Within LDA, Hf incorporated on the Ca sublattice (Hf_{Ca}) (6-fold site) in IrCa4O6 [R-3c, #167] (1/16 substitution) is found to have a calculated widest gap near the Fermi level of 2.327 eV and a calculated gap between filled and empty levels of 0.000 eV. NbScO4(010) [C2/c, #15] (d_slab = 5.2 Å) was studied in PBEsol+DMFT (remark: doubtful: the cells may differ in a second way, such as a distortion that only some of them made, so their differences needn't come from the stated change), where its calculated band gap equals 4.92 eV. Measurements on bulk NbScO4 (monoclinic wolframite-type, P2/c) find a band gap of 4.8 eV (powder, UV-vis diffuse reflectance). A neutral Fe vacancy (site 2 of 3) in Mn2Fe3Ga3 [Pmmm] (32-atom cell, from the pure elements) was studied in r²SCAN, where its formation energy equals 1.25 eV. A neutral S vacancy (V_{S}) (next to 4 Cd) in ZnCd5S2Te4 [P1, #1] (24 atoms per supercell, pure elements as reference) was studied in r²SCAN, where its formation energy equals 2.93 eV. Within PBEsol, Ga3InP3As(11-20) [R3m, #160] (d_slab = 5.9 Å) is found to have a surface energy of 0.74 J/m2. Ti4Zr2NbHfAs4 [Amm2, #38] was studied in PBEsol, where its volume equals 16.7 Å³/atom. Ge incorporated on the Al sublattice (Ge_{Al}) in AlCu4Ti3 [Pmm2, #25] (1/4 substitution) was studied in PET-OMat-S (machine-learned potential), where its substitution energy equals 0.14 eV. As incorporated on the Sb sublattice (As_{Sb}) in ordered AlP0.5Sb0.5 [I-42d, #122] (1/16 substitution) was studied in r²SCAN, where its substitution energy equals -0.69 eV. PtSc6Te2(10-10) [P-62m, #189] (d_slab = 13.4 Å) was studied in r²SCAN+SOC, where its density of states within about 0.2 eV of the Fermi level equals 1.040 states/eV per atom. Within HSE06, Sn2SrSe3(10-10) [P-3m1, #164] (d_slab = 7.4 Å) (remark: doubtful: it includes the strain energy of another functional's geometry) is found to have a surface energy of 0.40 J/m2. Within r²SCAN+D3(BJ), Bi substituting for Sn (next to 3 S and 3 Se) in Sn3PtS4Se4 [Pm] (1 in 6) is found to have a lattice constant a of 6.453 Å, a lattice constant b of 3.735 Å, a lattice constant c of 12.07 Å, a mean distance from the doped site to its 6 nearest neighbours of 2.756 Å and a change in volume per atom of 2.182 %. Within PBEsol, Al3Ni2CoZr3 [P-62m, #189] is found to have a lowest optical phonon at the zone centre (negative if imaginary) of 135.9 cm⁻¹. A neutral Sr vacancy (V_{Sr}) (site 2 of 2) in SnFe2Sr3O9 [P-3, #147] (periodic cell with 45 atoms) was studied in vdW-DF-cx, where its density of states within about 0.4 eV of the Fermi level equals 0.265 states/eV per atom, its spin polarisation near the Fermi level equals -7.91 %, its net spin moment of the cell equals 21.75 μB and its largest spin moment on one atom equals 3.205 μB. Within r²SCAN+rVV10+SOC, Cd incorporated on the Bi sublattice (Cd_{Bi}) in anti-ThCr2Si2-type BiLa2O2 (1/5 substitution) is found to have a density of states within about 0.4 eV of the Fermi level of 0.207 states/eV per atom. Within r²SCAN+SOC, W2Si(010) [Fddd, #70] (d_slab = 6.3 Å) is found to have a density of states within about 0.2 eV of the Fermi level of 0.681 states/eV per atom. Within PBEsol, the (100) surface of NbCo3 [Pmmn] (8.2 Å film) is found to have a largest spin moment on one atom of 1.130 μB. BiPdCa(110) [F-43m, #216] (d_slab = 11.8 Å) was studied in PBEsol, where its surface energy equals 0.77 J/m2. Within SevenNet-0 (machine-learned potential), La incorporated on the Ba sublattice (La_{Ba}) (site 2 of 2) in 9R-RuBaO3 [R-3m, #166] (1/6 substitution) is found to have a substitution energy of -1.34 eV. Ga12TiY3 [P4/mmm, #123] was studied in LDA, where its density of states within about 0.4 eV of the Fermi level equals 0.424 states/eV per atom. Ga2Ru2V3 [R-3m, #166] was studied in PET-OMAD-S (machine-learned potential), where its bulk modulus equals 203 GPa. Al2PtCo2IrTi2 [P-4m2, #115] was studied in PBEsol, where its magnetic moment equals 0.30 μB/atom. NbHf4C2N3 [Cm, #8] was studied in r²SCAN+D3(BJ), where its density of states within about 0.2 eV of the Fermi level equals 0.271 states/eV per atom. Within r²SCAN, the (100) surface of Hg3Zn2Te5 [C2] (5.0 Å film) is found to have an ionization potential of 5.24 eV. Within r²SCAN+rVV10, Cr incorporated on the Si sublattice (Cr_{Si}) in MgSiO3 post-perovskite [Cmcm, #63] (1/12 substitution) is found to have a net spin moment of the cell of 2 μB and a largest spin moment on one atom of 1.818 μB.